Computed values

[r2SCAN+D3(BJ)] ordered Ga0.75Al0.25P in P3m1, no. 156, on the lattice of Ga3AlAs4: theoretical smallest direct gap = 1.509 eV
[HSE06] AgAlO2 (silver aluminum oxide) in I-42d, no. 122: theoretical VBM–CBM gap = 2.33 eV; vs measured: AgAlO2 (Pna21): band gap 2.95 eV (powder)
[PET-OMat-S (machine-learned potential)] YAgZn2 in Fm-3m, no. 225 (remark: without LO-TO splitting): highest phonon wavenumber at q = 0 (without LO–TO splitting) = 188 cm⁻¹
[HSE06] Ni2CuIn in Pmmm, no. 47 (remark: doubtful: it includes the strain energy of another functional's geometry): formation energy per atom = -0.03 eV atom⁻¹
[PBEsol] MoCuNi2 in I4/mmm, no. 139: resistivity ρ at 300 K = 42.9 μΩ·cm
[PBEsol] SrSi2 (strontium disilicide) in P4/nmm, no. 129 (remark: doubtful: two programs disagree under PBEsol): ρλ figure of merit for c-axis transport = 21.29 10⁻¹⁶ Ω m²
[HISS] anti-CdI2-type dititanium oxide: lowest zone-centre optic mode frequency (negative when imaginary) = 194.4 cm⁻¹
[r²SCAN] ordered Ba0.5Sr0.5Au2AgZn2 in C2/m, no. 12, at 6 GPa: cell parameter a = 15.91 Å, lattice parameter b = 4.436 Å, c = 7.688 Å, crystal density = 10.41 g/cc, mean distance to the closest neighbouring atom = 2.719 Å, d_min(Au–first shell) = 2.554 Å
[WC] Nb3MoCN2 in Immm, no. 71: density of states within about 0.2 eV of the Fermi energy = 0.403 states/eV per atom
[PBEsol] KNaAl2Po3Te in C2: B0 = 22 GPa
[PBEsol] Li2MgSiSe4 in I-4, no. 82: B0 = 36 GPa
[PET-OMAD-S (machine-learned potential)] stannite Cu2ZnSiTe4 in I-42m, +1.5% uniaxial strain along [110], other dimensions held (remark: without LO-TO splitting): highest phonon wavenumber at q = 0 (without LO–TO splitting) = 335 cm⁻¹
[r²SCAN] Ge2Sn4Se5Te in P3m1, -1% biaxial strain in the (11-20) plane: theoretical smallest direct gap = 0.337 eV
[HSE06] SrTiF6 (strontium hexafluorotitanate) in Fm-3m, no. 225: crystal density = 2.621 g/cc, mean distance to the closest neighbouring atom = 1.938 Å, cell parameter a = 8.583 Å, average nearest-neighbor distance at the 6-coordinate Ti site = 1.869 Å
[B3LYP] KTlH2F4 in I422, no. 97 (remark: without LO-TO splitting): highest phonon wavenumber at q = 0 (without LO–TO splitting) = 1302 cm⁻¹
[PET-OMat-S+D3(BJ) (machine-learned potential)] marcasite-type ruthenium diarsenide in Pnnm, no. 58, +1% uniaxial strain along [001]: strain energy per atom = 1.105 meV per atom, axial stress under uniaxial loading (tensile positive) = 2.046 GPa